Computed values

Q: What does GGA-PBE give for the Li$_{2}$KPS$_{4}$(100) surface in I$\bar{4}$2m, tetragonal (film thickness 6.5 Å)?
A: The computed minimum direct energy gap is 2.743 eV.

Experiment gives ZnMgO2 (alloy, P63mc) a band gap of 4.5 eV (film).
Task: estimate the HSEsol result for the ZnMgO$_{2}$(010) surface in C2/m, monoclinic (film thickness 6.0 Å).
Answer: computed minimum direct energy gap 2.560 eV

Task: estimate the r²SCAN+D3(BJ)-ATM result for YLuCl6 in C2.
Answer: computed minimum direct energy gap 5.267 eV

Task: estimate the HSE result for ZrSnS4 in P2/m.
Answer: computed minimum direct energy gap 1.469 eV

As measured, AlN (P63mc) has a band gap of 6.2 eV (wurtzite, 300 K, direct).
Q: What does LDA give for wurtzite aluminium nitride?
A: The computed minimum direct energy gap is 4.287 eV.

Q: What does GGA-PBEsol give for a sheet of Hf3S4Se2 in Cm (1 layer)?
A: The computed minimum direct energy gap is 0.915 eV.

When bulk Te (P3121) is measured, the band gap is 0.33 eV (0 K).
Task: estimate the HSEsol result for the (0001) surface of trigonal Te in P3121 (5.9 Å film) (remark: doubtful).
Answer: computed minimum direct energy gap 1.212 eV

Measurements on bulk CdZnSe2 (alloy, F-43m) find a band gap of 2.1 eV (experimental value quoted from Adachi's 2009 compilation).
Q: What does HSE06@PBE give for the (010) surface of CdZnSe2 in Pmc21 (7.2 Å film)?
A: The computed minimum direct energy gap is 2.445 eV.

Experiment gives bulk SrTe (Fm-3m) a smallest direct gap of 3.6 eV (optical spectroscopy).
Task: estimate the HSE06+D3(BJ) result for the rock-salt strontium monotelluride(110) surface (film thickness 14.0 Å).
Answer: computed minimum direct energy gap 2.324 eV

When bulk PbBr2 (Pnma) is measured, the optical gap is 3.97 eV (8 K, polarized reflectance).
Task: estimate the rev-vdW-DF2 result for a sheet of PbBr2 in R-3m (1 layer).
Answer: computed minimum direct energy gap 3.150 eV

Task: estimate the HSE06@PBE result for the AlBN$_{2}$(11$\bar{2}$0) surface in P3m1, trigonal (film thickness 7.2 Å).
Answer: computed minimum direct energy gap 3.659 eV

Task: estimate the GGA-PBEsol result for the Sb$_{2}$AsS$_{2}$(110) surface in C2/m, monoclinic (film thickness 14.7 Å).
Answer: computed minimum direct energy gap 0.393 eV

When In0.75Ga0.25P (P63mc) is measured, the band gap is 1.6 eV (nanostructure, 10 K, photoluminescence assigned to band-to-band emission).
Task: estimate the HSE06@PBE result for the GaIn$_{3}$P$_{4}$(010) surface in Cm, monoclinic (film thickness 8.1 Å).
Answer: computed minimum direct energy gap 2.248 eV

Task: estimate the HSE06@PBE result for the HgNa$_{2}$O$_{2}$(100) surface in I4/mmm, tetragonal (film thickness 3.5 Å).
Answer: computed minimum direct energy gap 3.180 eV

Experimentally, GaS (3-layer polytype, R-3m) has a band gap of 2.55 eV (film, room-temperature photoluminescence).
Task: estimate the LDA result for a 2D form of gallium monosulfide (GaS) in R$\bar{3}$m, rhombohedral (thickness of 3 layers).
Answer: computed minimum direct energy gap 1.850 eV

Task: estimate the HSE06@PBE result for InGaSSe in R3m.
Answer: computed minimum direct energy gap 1.347 eV

Q: What does PBE0@PBE give for the SiGe$_{2}$N$_{4}$(010) surface in P2$_{1}$/m, monoclinic (film thickness 4.5 Å)?
A: The computed minimum direct energy gap is 2.597 eV.

Task: estimate the rev-vdW-DF2 result for a sheet of SnGeSSe3 in Pm (1 layer).
Answer: computed minimum direct energy gap 0.339 eV

Q: What does GGA-PBE give for the SnGeO$_{4}$(010) surface in P2$_{1}$/c, monoclinic (film thickness 9.4 Å)?
A: The computed minimum direct energy gap is 1.486 eV.

Task: estimate the HSE result for K2NiF4-type rubidium tetrachlorocadmate.
Answer: computed minimum direct energy gap 5.206 eV

Task: estimate the LDA result for a 2D form of ScSbSTe$_{2}$ in R3m, rhombohedral (1-layer-thick film).
Answer: computed minimum direct energy gap 0.843 eV

Task: estimate the LDA result for a 2D form of GaIn$_{3}$S$_{4}$ in Cm, monoclinic (1-layer-thick film).
Answer: computed minimum direct energy gap 2.191 eV

Task: estimate the HSE06@PBE result for vacancy-ordered double perovskite cesium hexaiodozirconate.
Answer: computed minimum direct energy gap 2.919 eV

Q: What does HSE06@PBE give for CdMgS$_{2}$ in P3m1, trigonal?
A: The computed minimum direct energy gap is 2.910 eV.